Computed values

1. AgPtCu4 (F-43m): TPSS computed E_gap 0.0 eV
2. GaAl2N3 (P-3m1), at 4 GPa: HSE06+BSE refractive index n at 589 nm with electron-hole interaction 2.427; vs measured: GaAl2N3 (alloy, P63mc): refractive index = 2.176 (film, in the basal plane, prism coupling at 632.8 nm)
3. Ti3Mo2Cu intermetallic (P4/mmm): GGA-PBEsol bulk modulus K 164 GPa
4. Ti4Co7Ni intermetallic (P2/m), external pressure of 5 GPa: GGA-PBEsol near-Fermi-level density of states (DOS, window half-width ≈ 0.4 eV) 1.343 states/eV per atom
5. Ga2Al2N3As (P3m1), biaxially strained by +2% in the (0001) plane: GGA-PBEsol lowest ω_opt(Γ) (< 0 if imaginary) 55.04 cm-1
6. β-BeO, external pressure of 10 GPa: r²SCAN a-axis length 4.536 Å, lattice parameter c 2.655 Å, crystal density 3.041 g/cm^3, nearest-neighbor distance averaged over all atoms 1.591 Å, shortest Be nearest-neighbour distance 1.591 Å, longest Be bond length in the first coordination shell 1.649 Å; vs measured: BeO (P42/mnm) at ambient pressure: a = 4.75, c = 2.47 Å (diffraction); BeO (rutile, P42/mnm) at ambient pressure: density = 2.69 g/cm³ (high-temperature form, above about 2050 C)
7. Mg5SSe4 (Immm), uniaxial strain ε = +1.2% along [010]: PET-OMat-S (machine-learned potential) isotropic average of the lattice thermal conductivity tensor at room temperature 4.076 W/m-K, isotropic average of the lattice thermal conductivity tensor at room temperature in the absence of isotopic disorder 4.112 W/m-K
8. VMo (Fd-3m): r²SCAN bulk modulus K 234 GPa
9. Ti3W2 intermetallic (R-3m): GGA-PBEsol near-Fermi-level density of states (DOS, window half-width ≈ 0.2 eV) 1.239 states/eV per atom
10. GeSb2Se4 (R-3m), uniaxial strain ε = -0.75% along [0001]: rVV10 strain energy per atom 0.192 meV per atom, axial stress under uniaxial loading (tensile positive) -0.311 GPa
11. ScAgCuIn intermetallic (F-43m): PET-MAD-S 1.6 (machine-learned potential) (remark: without LO-TO splitting) highest optical phonon frequency at Γ 200 cm-1
12. MgHg3S4 (I-42m): WC (remark: doubtful: the gap is so narrow that the bands may be inverted) me* 0.05 m₀
13. LuPd2Ga2 intermetallic (I4/mmm): r²SCAN crystal density 9.903 g/cm^3, nearest-neighbor distance averaged over all atoms 2.600 Å, a-axis length 4.096 Å, lattice parameter c 10.54 Å, mean Ga-site bond distance (CN = 5) 2.479 Å
14. Sc3CuNi2 (P4/mmm): MACE-MPA-0 (machine-learned potential) lowest ω_opt(Γ) (< 0 if imaginary) 82.39 cm-1
15. lanthanum scandium aluminum nitride LaSc2Al3N6 (P3m1): GGA-PBEsol computed E_gap 0.0 eV
16. NaAgS (Cmme): HSE06+BSE refractive index n at 589 nm with electron-hole interaction 2.457
17. K2CuBi intermetallic (Cmcm): GGA-PBEsol computed minimum direct band gap 0.979 eV
18. MgSiS3 (R-3): r2SCAN+D3(BJ)-ATM hole conductivity effective mass (directional harmonic mean) 0.700 m₀
19. Co2Sn3Pb intermetallic (Fmm2): GGA-PBEsol volume 18 Å³/atom
20. KLi6PO6 (R-3m): GGA-PBEsol (remark: without LO-TO splitting) highest optical phonon frequency at Γ 697 cm-1
21. strontium palladium aluminum germanide Sr3PdAl3Ge2 (P-62m): MACE-MPA-0 (machine-learned potential) (remark: without LO-TO splitting) highest optical phonon frequency at Γ 233 cm-1
22. Ag4Cl3Br (I-42m): SevenNet-0 (machine-learned potential) volume 29 Å³/atom
23. CsRbLiBi intermetallic (P2_1/m): r2SCAN+D3(BJ)-ATM (remark: doubtful) hole conductivity effective mass (directional harmonic mean) 2.107 m₀
24. Cs2ThPbS4 (P2/m): r²SCAN me* 0.70 m₀
25. copper germanide Cu2Ge (Fm-3m): PET-OMat-S (machine-learned potential) lowest ω_opt(Γ) (< 0 if imaginary) 140.4 cm-1
26. AgCu2Al3 (P-3m1): rev-vdW-DF2 near-Fermi-level density of states (DOS, window half-width ≈ 0.2 eV) 0.351 states/eV per atom
27. MgPdGa (I4mm): WC near-Fermi-level density of states (DOS, window half-width ≈ 0.2 eV) 0.283 states/eV per atom, average vF 8.596 10⁵ m/s
28. AgCdSbO4 (I-4): HSE computed E_gap 1.5 eV
29. zinc aluminum tin nitride ZnAl2SnN4 (I-4): TM me* 0.21 m₀
30. sodium copper sulfide NaCuS (F-43m): r²SCAN volume 17 Å³/atom
31. rock-salt SnP (Fm-3m): SG4 near-Fermi-level density of states (DOS, window half-width ≈ 0.2 eV) 0.309 states/eV per atom, average vF 14.32 10⁵ m/s
32. Zr2InB2 (Cmmm): PET-MAD-S 1.6 (machine-learned potential) (remark: doubtful: it relaxed to a cell whose proportions differ from the given one's by over 8%) volume 16 Å³/atom